First-principles data

Formula, Symmetry, experiment, Theory, Remark, Volume [Å³ per atom]
Au4In3Sb, "Pmm2, No. 25", -, r2SCAN meta-GGA, -, 21.5
Ba2Sr2P2O, I4/mmm, -, DFT (PBEsol), -, 27.6
ZrNiGe, Pnma, -, r2SCAN meta-GGA, -, 15.5
ordered ScSn2.5Ge0.5, "Amm2, No. 38", -, DFT (PBEsol), -, 23.2
SrTe3, P-421m, -, HSE06 hybrid DFT, -, 33.2
Cu6Ru6Nb3Ir, "P3m1, No. 156", -, DFT (PBEsol), -, 13.5
Ti3C, "Immm, No. 71", -, DFT (PBEsol), -, 14.2
Zn5In2TeSe7, Cm, -, HSE06 hybrid DFT, -, 25.8
Tl2MnSnTe4, I-42m, "volume 31.72 Å³/atom (175 K, diffraction)", DFT (PBEsol), not the ground state, 30.5
BaCuPS4, "I-4, No. 82", -, HSE06 hybrid DFT, -, 26.9
LiCu2AgCl4, "I-4, No. 82", -, HSE06 hybrid DFT, -, 22.0
LiBaSr3Bi3O12, "R-3m, No. 166", -, r2SCAN meta-GGA, -, 14.8
ordered CoSi0.5Ge0.5, "Cm, No. 8", -, PET-OMat-S (machine-learned potential), -, 12.6
RbBa2BiO5, "Immm, No. 71", -, HSE06 hybrid DFT, -, 18.9
ZrTi3Ni4Ge4, "P-43m, No. 215", -, PBE0, -, 15.2
RhGa4, "P-421c, No. 114", -, r2SCAN meta-GGA, -, 16.1
Y2ScAu, "Imm2, No. 44", -, DFT (PBEsol), -, 24.8
Sr4HfTi3O11, "Pm, No. 6", -, r2SCAN meta-GGA, -, 13.2
Rb6TeSF2, Fm-3m, -, DFT (PBEsol), -, 31.1
KBiSSe, "R3m, No. 160", -, DFT (PBEsol), -, 28.1
oP10-iron tetraboride, -, volume 7.28 Å³/atom (diffraction), HISS, -, 6.9
LaPtBi, P63mc, -, r2SCAN meta-GGA, -, 26.6
Ba2La2SiGe3, Cm, -, DFT (PBEsol), -, 28.6
HfIrSn, "F-43m, No. 216", -, PET-OMat-S (machine-learned potential), -, 21.5